{"compound": "Ni2HfGeO6", "space_group": "R3", "method": "r2SCAN+U shifted to the HSE06 gap", "direct optical absorption onset E_onset at 1 μm⁻¹ [eV]": 5.13, "calculated excess of the optical onset over the energy gap [eV]": 0.07, "direct optical absorption onset E_onset at 10 μm⁻¹ [eV]": 5.32, "direct absorption coefficient at 589 nm [per μm]": 0.00, "limiting efficiency of a 0.5-micrometre-thick solar cell based on the direct absorption spectrum [%]": 0.0}
{"compound": "Hf3Ni2CuZn3", "space_group": "P-62m", "method": "r2SCAN", "⟨q_Bader⟩(Hf) [e]": 1.59, "⟨q_Bader⟩(Ni) [e]": -1.43, "⟨q_Bader⟩(Cu) [e]": -0.72, "⟨q_Bader⟩(Zn) [e]": -0.40}
{"compound": "Pt2SbS4", "space_group": "I41/a", "method": "r2SCAN", "reflectance (λ = 450 nm) [%]": 47, "reflectance (λ = 550 nm) [%]": 41, "reflectance (λ = 633 nm) [%]": 39, "reflectance (λ = 650 nm) [%]": 38}
{"compound": "Y3SbTe2", "space_group": "P-3m1", "method": "r2SCAN+rVV10", "remark": "metallic, and in good metals electrons carry most of the heat", "charge-carrier thermal conductivity LσT at 300 K calculated with r²SCAN [W m-1 K-1]": 21, "B/G ratio": 1.97, "compressional wave velocity [km s⁻¹]": 4.28, "shear wave velocity [km s⁻¹]": 2.36, "mean sound velocity v_m [km s⁻¹]": 2.63, "Debye temperature [K]": 254, "κ_ph,min [W m-1 K-1]": 0.53}
{"compound": "brannerite-type ZnV2O6", "space_group": "C2/m", "method": "HSE06", "calculated VBM–CBM gap [eV]": 3.8, "experiment": "band gap 2.09 eV (powder, diffuse reflectance)"}
{"compound": "Fr3MnH6", "space_group": "Fm-3m", "method": "r2SCAN + SOC", "Mn orbital magnetic moment (spin quantization axis along a) [μ_B]": -0.007}
{"compound": "BaSr3Sn2", "space_group": "Pmc21", "method": "r2SCAN shifted to the HSE06 gap", "calculated excess of the optical onset over the energy gap [eV]": 0.04, "direct optical absorption onset E_onset at 10 μm⁻¹ [eV]": 1.43, "direct absorption coefficient at 589 nm [per μm]": 59, "limiting efficiency of a 0.5-micrometre-thick solar cell based on the direct absorption spectrum [%]": 17.9}
{"compound": "LaYIn6", "space_group": "P4/mmm", "method": "r2SCAN", "plasma frequency ω_p [eV]": 5.77, "rms band velocity at the Fermi level [×10⁵ m/s]": 8.03, "λ × ρ_0 [×10⁻¹⁶ Ω m²]": 12.9, "lowest Drude plasma frequency [eV]": 5.73, "maximum plasma frequency [eV]": 5.85, "figure of merit ρλ along the optimal transport axis [×10⁻¹⁶ Ω m²]": 12.6}
{"compound": "La8P3Te4S", "space_group": "R-3m", "method": "r2SCAN+rVV10", "La–P nearest-neighbor distance [Å]": 2.96, "La–S nearest-neighbor distance [Å]": 2.99, "La–Te nearest-neighbor distance [Å]": 3.26}
{"compound": "TlFe(PO4)2", "space_group": "C2/m", "method": "r2SCAN+U", "P 3p PDOS per atom integrated over occupied states": 1.0, "occupied P 3p band center relative to the valence band maximum [eV]": -5.17, "O 2p PDOS per atom integrated over occupied states": 5.0, "occupied O 2p band center relative to the valence band maximum [eV]": -3.02}
{"compound": "CuInHfTe2S", "space_group": "Cmcm", "method": "r2SCAN", "electron effective mass m* [m_0]": 0.27}
{"compound": "Sc6Ge2PS3", "space_group": "C2/m", "method": "r2SCAN", "Sc–P nearest-neighbor distance [Å]": 2.63, "Sc–Ge nearest-neighbor distance [Å]": 2.65, "Sc–S nearest-neighbor distance [Å]": 2.66}
{"compound": "Cs2Mn3CrF12", "space_group": "R-3m", "method": "HSE06", "calculated energy gap for one spin direction [eV]": 9.02}
{"compound": "TiNbSn", "space_group": "Cmcm", "method": "r2SCAN", "D(E_F) [per eV per atom]": 0.50}
{"compound": "CuNpCl6", "space_group": "C2/m", "method": "r2SCAN+U+rVV10", "⟨q_Bader⟩(Cu) [e]": 1.01, "⟨q_Bader⟩(Np) [e]": 2.32, "⟨q_Bader⟩(Cl) [e]": -0.56}
{"compound": "LaNiOs", "space_group": "Imma", "method": "r2SCAN", "interband ε_2 at 0.5 eV": 61, "interband ε_2 at 0.75 eV": 54, "interband ε_2 at 1 eV": 43, "interband ε_2 at 1.25 eV": 34, "interband ε_2 at 1.5 eV": 31, "interband ε_2 at 2 eV": 26}